DFT results

When ordered BaZr$_{0.5}$Hf$_{0.5}$O$_{3}$ (space group No. 123) is calculated with HSE06@PBE, the calculated band gap is 5.1 eV.
When Cs$_{3}$KAg$_{2}$SbBi (space group No. 6) is calculated with HSE06 hybrid DFT, the calculated band gap is 1.4 eV.
We ran HSE06@PBE on a Te$_{8}$Se(100) slab (space group No. 5) (7.4 Å thick layer) and found that its calculated smallest direct gap is 1.303 eV.
When substitutional Se on the Br site (3-fold site) in orthorhombic barium bromide (space group No. 62) (1 out of 16) is calculated with r2SCAN meta-GGA, the net spin moment of the cell is 0.999 μB and the largest spin moment on one atom is 0.506 μB.
We ran DFT (PBE) on Li5Zn (space group P-62m) and found that its formation energy is -0.1 eV per atom.
We ran DFT (PBE) on a freestanding sheet of SnSeS (remark: doubtful: it includes the strain energy of another functional's geometry) and found that its energy of mixing from SnS2 and SnSe2 as such sheets is 6.252 meV/atom.
We ran DFT (PBEsol) on the (101) surface of Co2B (space group I4/mcm) (8.0 Å film) and found that its work function is 4.8 eV.
When a freestanding sheet of HfSSe (space group No. 160) (4L) is calculated with PBE0@PBE (remark: doubtful), the electron affinity is 5.6 eV.
We ran r2SCAN meta-GGA on P substituting for Si (site 4 of 13) in Ge3Si13 (space group P1) (1 in 26) and found that its lattice constant a is 3.874 Å, its lattice constant b is 6.706 Å, its lattice constant c is 12.79 Å, its mean distance from the doped site to its 4 nearest neighbours is 2.375 Å and its change in volume per atom is -0.557 %.
When the (110) surface of Mg3ZnO4 (space group P4/mmm) (4.2 Å film) is calculated with HSEsol, the electron affinity is 2.0 eV.
When Cu3PS4 (space group Pmn21) is calculated with DFT (PBE), the lattice constant a is 7.311 Å, the lattice constant b is 6.370 Å, the lattice constant c is 6.103 Å, the density is 4.088 g/cm³, the mean distance to the nearest neighbour is 2.182 Å and the mean distance from P to its 4 nearest neighbours is 2.115 Å. Experimentally, it has a = 7.282, b = 6.339, c = 6.075 Å (diffraction, on the paper's own axes).
We ran r2SCAN meta-GGA on a C54 titanium disilicide(001) slab (space group No. 70) (6.4 Å thick layer) and found that its calculated band gap is 0.0 eV. In experiments on bulk TiSi2 (face-centred orthorhombic, Fddd), the band gap is 0 eV (a metal, no gap).